DFT results

GeBi2S2Te2 [I-4m2] by DFT-LDA (remark: doubtful: it includes the strain energy of another functional's geometry) -> enthalpy of formation -0.08 eV atom⁻¹
SrCaGa2H2F8 [I4/mmm], -1% biaxial strain in the (100) plane by DFT (PBEsol) (remark: doubtful) -> hole effective mass mh* harmonically averaged over directions 7.779 m_e, strain energy per atom 1.806 meV/atom
scheelite-type LuVO4 by HSE06 hybrid DFT -> calculated smallest valence-to-conduction band gap at the same k-point 4.075 eV; vs observed: LuVO4 (I41/amd): band gap = 3.76 eV (optical absorption)
CaLiAs [P-62m] by DFT (PBE) (remark: without LO-TO splitting) -> highest phonon wavenumber at q = 0 (without LO–TO splitting) 366 cm-1
InGa3Se3S [P3m1, No. 156], under 4 GPa by PBE+D3(BJ) -> softest optical mode frequency at q = 0 (negative if unstable) 35.33 cm-1
Ga4As3Sb [Pmm2, No. 25] by DFT (PBE) -> V/N 25.4 Å³/atom
BiSb5Se9, sheet, +2.4% in-plane uniaxial strain perpendicular to the shortest lattice vector, other dimensions fixed by LAK -> electron affinity (EA) 4.73 eV
KLaZr2O6 [Pmm2, No. 25] by SevenNet-0 (machine-learned potential) (remark: without LO-TO splitting) -> highest phonon wavenumber at q = 0 (without LO–TO splitting) 728 cm-1
Gd3NiSn2 [Pnma] by PBE+U -> maximum site-projected spin moment 7.010 μB
tetragonal perovskite BaTiO3 by DFT (PBE) (remark: doubtful) -> hole effective mass mh* harmonically averaged over directions 1.277 m_e
AgCu2Sb [R-3m, No. 166], under 4.5 GPa by DFT (PBEsol) -> DOS within ~0.2 eV of EF 0.323 states/eV per atom
TaWTe4 [P-6m2] by LDA (VWN) -> DOS within ~0.2 eV of EF 0.560 states/eV per atom
2H-SiGe, -1% uniaxial deformation along [1-100] by DFT-LDA (remark: without LO-TO splitting) -> highest phonon wavenumber at q = 0 (without LO–TO splitting) 417 cm-1; vs observed: Si0.5Ge0.5 (diamond-type random alloy, Fd-3m): highest zone-centre phonon = 490 cm⁻¹ (film, 300 K, Raman scattering)
fcc Cu by SevenNet-l3i5 (machine-learned potential) -> Voigt–Reuss–Hill shear modulus 40.25 GPa, Young's modulus E in the Hill approximation 111.2 GPa, c11 182.6 GPa, c12 141.7 GPa, c44 63.26 GPa, ν (Hill average) 0.381; vs observed: shear modulus = 48.3 GPa (fcc), Young's modulus = 124 GPa (fcc), C11 = 170 GPa (fcc), C12 = 122.1 GPa (single crystal, 298 K), C44 = 75.4 GPa (single crystal, 298 K, adiabatic), Poisson's ratio = 0.343 (rolled)
CoMgTi4O8 [F-43m, No. 216] by PET-OMat-S (machine-learned potential) -> vL (polycrystal) 7.235 km s⁻¹, transverse wave speed cT in a polycrystalline solid 3.738 km s⁻¹, θD from the mean sound velocity 558.6 K
HfTiO4 [C2/m] by DFT (PBE) -> calculated smallest valence-to-conduction band gap at the same k-point 2.993 eV
TiVP2 [Imm2], +2.4% biaxial strain in the (010) plane by r2SCAN meta-GGA -> net magnetization 0.21 Bohr magnetons per atom
SiO2 [C2221] by DFT (PBEsol) -> V/N 15.4 Å³/atom; vs observed: volume = 15.08 Å³/atom (diffraction)
MnCo3PbSn3 [R3] by MACE-MPA-0 (machine-learned potential) -> Voigt–Reuss–Hill shear modulus 23.86 GPa, Young's modulus E in the Hill approximation 66.33 GPa, c11 127.8 GPa, c12 77.45 GPa, c13 93.24 GPa, c33 121.6 GPa
NbZrTiO6 [P3m1] by DFT (PBE) -> D_calc 5.811 g/cm3, avg. NN distance rNN 2.108 Å, unit-cell parameter a 3.554 Å, unit cell dimension c 8.569 Å, average nearest-neighbor distance at the 8-coordinate Nb site 2.134 Å
dreyerite (BiVO4), under 6 GPa by DFT (PBEsol) -> relative change in volume ΔV/V0 -4.362 %
LaPd2Al3 [P6/mmm, No. 191] by r2SCAN meta-GGA -> DOS within ~0.2 eV of EF 0.436 states/eV per atom, Voigt–Reuss–Hill shear modulus 57.97 GPa, Young's modulus E in the Hill approximation 148.6 GPa, c11 181.3 GPa, c12 67.09 GPa, c13 79.36 GPa
ZrTa [Cmmm] by DFT (PBEsol) -> transverse wave speed cT in a polycrystalline solid 1.732 km s⁻¹, θD from the mean sound velocity 216.7 K
Cu2ZnTiSe4 [I-42m, No. 121], under 4 GPa by DFT (PBEsol) -> V/N 20.5 Å³/atom
YScGaN3 [P3m1, No. 156], -1.5% biaxial strain parallel to (0001) by DFT (PBE) -> lattice strain Δd/d0 of the (0001) planes 0.730 %
WMoCuAl5 [P4/mmm, No. 123], -1.5% biaxial strain parallel to (110) by DFT (PBE) -> lattice strain Δd/d0 of the (110) planes 0.465 %
CdZnSSe [P3m1, No. 156] by DFT (PBEsol) -> V/N 23.5 Å³/atom
VTaCSi [R3m, No. 160] by MACE-MPA-0 (machine-learned potential) -> Voigt–Reuss–Hill shear modulus 47.16 GPa, Young's modulus E in the Hill approximation 129.9 GPa, c11 276.0 GPa, c12 123.7 GPa, c13 135.1 GPa, c33 246.0 GPa
YNi2Si2 [I4/mmm, No. 139] by DFT (PBEsol) -> DOS within ~0.2 eV of EF 0.617 states/eV per atom, Voigt–Reuss–Hill shear modulus 74.95 GPa, Young's modulus E in the Hill approximation 192.5 GPa, c11 250.2 GPa, c12 71.25 GPa, c13 114.7 GPa
AuIn2 [R3m, No. 160] by PET-OMAD-S (machine-learned potential) -> V/N 22.6 Å³/atom; vs observed: AuIn2 (Fm-3m): volume = 22.91 Å³/atom (diffraction)
Nb3Ni2Al7 [Fmmm] by DFT (PBEsol) -> DOS within ~0.4 eV of EF 0.912 states/eV per atom
Cd4SnSiO8 [I-4, No. 82], -1.5% uniaxial deformation along [001] by DFT (PBE) -> strain energy per atom 0.583 meV/atom, uniaxial normal stress (compression negative) -0.803 GPa